Y2ScNbO7 [Cm], (010) surface, 4.8 Å film
functional: PBE
nearest-neighbor distance averaged over all atoms: 1.949 Å
film thickness measured between the outermost atomic centers: 3.380 Å
minimum distance between any two atoms: 1.814 Å

vacancy-ordered double perovskite Cs2HfCl6(111) surface, 17.9 Å thick layer
functional: HSE06@PBE
calculated energy band gap: 5.82 eV
expt.: bulk Cs2HfCl6 (Fm-3m): optical gap = 5.6 eV (powder, photoluminescence excitation maximum of the intrinsic 375 nm emission)

InTe, two-dimensional (2D) nanosheet
functional: PBEsol
ionisation energy: 4.86 eV

Rh2NiPtPb8 [P422, no. 89]
functional: PBE
ρ: 12.67 g/cm^3
nearest-neighbor distance averaged over all atoms: 2.927 Å
lattice parameter a: 6.893 Å
c-axis lattice parameter: 5.840 Å
average bond length from Pt to its 10 closest atoms: 2.979 Å
average bond length from Ni to its 10 closest atoms: 2.928 Å